DFT results

At the PBEsol+DMFT level, Mo3Si5C8 (space group P3m1) shows a calculated band-gap energy of 0.00 eV.
At the GW (G₀W₀@r2SCAN) level, MgGa₂SiAs₄ (space group C2) shows a calculated band-gap energy of 1.44 eV.
At the HSE06 level, Mg₂In₃MnS₈ (space group R-3m) (at a pressure of 1.5 GPa) shows a calculated band-gap energy of 0.00 eV.
At the r2SCAN level, Hf₃FeRh₂ (space group P4/mmm) ((001) in-plane biaxial strain of +2.4%) shows a calculated band-gap energy of 0.00 eV.
At the HSE06 level, ZrTiPd2Si2 (space group R3m) (+2.4% biaxial strain in the (11-20) plane, other dimensions held) shows a calculated band-gap energy of 0.91 eV.
At the LDA level, HfZr₂VSe₈ (space group P2/m) shows a calculated band-gap energy of 0.00 eV.
At the r2SCAN level, Mg5TeSe4 (space group Immm) (+2% biaxial strain in the (100) plane, other dimensions held) shows a calculated band-gap energy of 1.31 eV.
According to HSE06, MgCd₂SSe₂ (space group P3m1) has a calculated band-gap energy of 1.10 eV.
At the HSE06 level, TlNbOBr₄ (space group C2) shows a calculated band-gap energy of 1.81 eV.
According to r2SCAN, MgCu4P2 (space group R-3m) (+2% uniaxial strain along [11-20]) has a calculated band-gap energy of 0.00 eV.
According to PBEsol, CoNi2Ge (space group P4/mmm) (on the lattice of CoNi2Sn) has a calculated band-gap energy of 0.00 eV.
According to mBJ, Mg2CuScS4 (space group Fmm2) has a calculated band-gap energy of 2.15 eV.
At the rVV10 level, UGe₃ (space group Pm-3m) shows a calculated band-gap energy of 0.00 eV. When it is measured, the band gap is 0 eV (a metal, no gap).
At the DD-RSH-CAM level, RbBeP (space group P63/mmc) shows a calculated band-gap energy of 1.79 eV.
According to AM05+SOC, VPtAl (space group P63/mmc) has a calculated band-gap energy of 0.00 eV.
According to M06, ordered In₀.₂₅Ga₀.₇₅Te₀.₅Se₀.₅ (space group Cm) (-3% axial strain in the [010] direction) has a calculated band-gap energy of 1.60 eV.
According to LDA, indium bismuthide (space group P4/nmm) ((100)-plane biaxial strain: -3.6%, cell clamped out of plane) has a calculated band-gap energy of 0.00 eV.
At the HSE06+D3 level, C₆H₁₈BGaO (space group P2₁/c) (at a pressure of 0.5 GPa) shows a calculated band-gap energy of 6.95 eV.
At the vdW-DF-cx level, indium germanate (space group P4₃2₁2) shows a calculated band-gap energy of 1.93 eV. As measured, In2Ge2O7 (C2/m) has a band gap of 4.43 eV.
According to evGW0@r2SCAN, titanium nitride bromide (space group R-3m) ((0001)-plane biaxial strain: +1.5%, cell clamped out of plane) has a calculated band-gap energy of 1.97 eV.
According to HSE06, ordered In₀.₅Ga₀.₅P₀.₇₅As₀.₂₅ (space group P3m1) has a calculated band-gap energy of 0.99 eV.
According to HSE06, MgMnZn₂N (space group P4/mmm) (at the lattice parameters of MgMnNi₂N) has a calculated band-gap energy of 0.00 eV.
At the HSE06 level, Nb₅MoC₃N₃ (space group P3m1) shows a calculated band-gap energy of 0.00 eV.
According to PBEsol+DMFT, CrRuFe₂P₄ (space group Pm) has a calculated band-gap energy of 0.00 eV.
At the TPSSh level, La2S2Te (space group Immm) shows a calculated band-gap energy of 2.71 eV.
At the HSE06 level, Ru₁₂AlSi₃ (space group P4/mmm) shows a calculated band-gap energy of 0.00 eV.
At the DD-r2SCANH level, C₄H₆N₄O₃S₂ (space group P-1) (at a pressure of 2 GPa) shows a calculated band-gap energy of 5.77 eV.
At the GW (G₀W₀@HSE06) level, SnWO5 (space group C2) shows a calculated band-gap energy of 4.37 eV.
According to DD-PBE0, CdPb₄Se₅ (space group I4/mmm) ((110) in-plane biaxial strain of -1%) has a calculated band-gap energy of 0.53 eV.
According to BLYP, V5Ru4Co (space group P4/mmm) has a calculated band-gap energy of 0.00 eV.
At the HSE12 level, Ag3AuIn8 (space group I4/m) shows a calculated band-gap energy of 0.00 eV.
At the HSE12s+SOC level, YCuGa (space group C2/m) (at the lattice parameters of YAgGa) shows a calculated band-gap energy of 0.00 eV.